First-principles data

DD-PBE0 predicts that Li6PO5I [F-43m] has a computed Eg of 8.2 eV.
DFT-r2SCAN predicts that TiGaCl6 [R-3] has a computed Eg of 0.0 eV.
MS1 gives Au₂CuBiO₄ [P1] a computed Eg of 0.3 eV.
r²SCAN+D3(BJ) predicts that GeF₄ [I4̄3m] (pressure: 2 GPa) has a computed Eg of 5.9 eV.
PBEsol+DMFT predicts that CdCr₂GeO₆ [R3] (lattice parameters set to CdCr₂SnO₆ values) has a computed Eg of 2.9 eV.
DFT-r2SCAN gives BaAg₂IrF₈ [P2/m] ((100) in-plane biaxial strain of +4.5%, no out-of-plane cell relaxation) a computed Eg of 0.0 eV.
DFT-HSE06 predicts that ZrTaHf6 [Amm2] has a computed Eg of 0.0 eV.
DFT-r2SCAN predicts that MoNi₇ [Fm3̄m] has a computed Eg of 0.0 eV.
DFT-r2SCAN gives CsRbCu₄Cl₄I₂ [Pm] a computed Eg of 2.4 eV.
sX-LDA gives Au₂ScInS₄ [P222₁] (lattice parameters set to Ag₂ScInS₄ values) a computed Eg of 1.9 eV.
HSE12 predicts that Cu₂In₃Sn₂ [C2/m] has a computed Eg of 0.0 eV.
r²SCAN+D3(BJ) predicts that C₁₁H₇N [P2₁] ((001) in-plane biaxial strain of +2.25%, no out-of-plane cell relaxation) has a computed Eg of 2.8 eV.
DFT-PBEsol predicts that Lu₂Bi₄O₉ [C2] (lattice parameters set to La₂Bi₄O₉ values) has a computed Eg of 1.6 eV.
DFT-HSE06 gives Ga₄Al₂AsSb₅ [C2] ((001)-plane biaxial strain: +1%) a computed Eg of 1.0 eV.
DFT-HSE06 gives Sr₃Sb₂O₈ [R3̄m] ((0001) in-plane biaxial strain of +2%, no out-of-plane cell relaxation) a computed Eg of 4.3 eV.
AM05 predicts that La₂Ni₄GaAl₃ [P4̄m2] (lattice parameters set to La₂Pt₄GaAl₃ values) has a computed Eg of 0.0 eV.
DFT-r2SCAN gives CoTe [I4̄m2] a computed Eg of 0.0 eV.
DFT-HSE06 gives HfTaNbWC₄ [Cm] (-1% [001] uniaxial strain) a computed Eg of 0.0 eV.
DFT-PBEsol predicts that orthorhombic perovskite CaVO₃ (pressure: 4 GPa) has a computed Eg of 0.0 eV.
DFT-r2SCAN gives WTeO₆ [Cmmm] a computed Eg of 1.7 eV.
HISS+SOC gives Si₂H₂Cl₄ [P2₁/c] a computed Eg of 6.4 eV.
DFT-HSE06 predicts that chalcopyrite CuInTe₂ has a computed Eg of 1.0 eV. In the lab, it shows a band gap of 0.95 eV.
DFT-HSE06 gives Nb₂Ti₂BiSb [I4mm] a computed Eg of 0.0 eV.
DFT-PBEsol predicts that CrRu2Ir6 [C2/m] (+1.6% biaxial strain in the (001) plane, other dimensions held) has a computed Eg of 0.0 eV.
DFT-PBEsol predicts that Ba₂MnS₄ [Fmmm] (remark: not the ground state) has a computed Eg of 0.0 eV.
DFT-r2SCAN predicts that Ni₂GeS₄ [Fd3̄m] ((001)-plane biaxial strain: -3%) has a computed Eg of 0.0 eV.
rVV10 predicts that PbH₃F₂NOS [P1̄] (pressure: 0.5 GPa) has a computed Eg of 3.6 eV.
AM05 gives Sn₂Pb₃Si₃ [Amm2] ((001) in-plane biaxial strain of +1.5%, no out-of-plane cell relaxation) a computed Eg of 0.0 eV.
DD-RSH-CAM predicts that Rb₂PdH₆ [Fm3̄m] has a computed Eg of 6.3 eV.
DFT-HSE06 predicts that Nb2Rh2AlSb [I-42d] (on the lattice of Nb2Rh2InSb) has a computed Eg of 0.8 eV.
GW (G0W0@PBEsol) predicts that LiSbS₂ [Pnma] (pressure: 3 GPa) has a computed Eg of 2.5 eV.
DFT-PBEsol gives La₂NiSb [Pnma] (+2% [001] uniaxial strain) a computed Eg of 0.0 eV.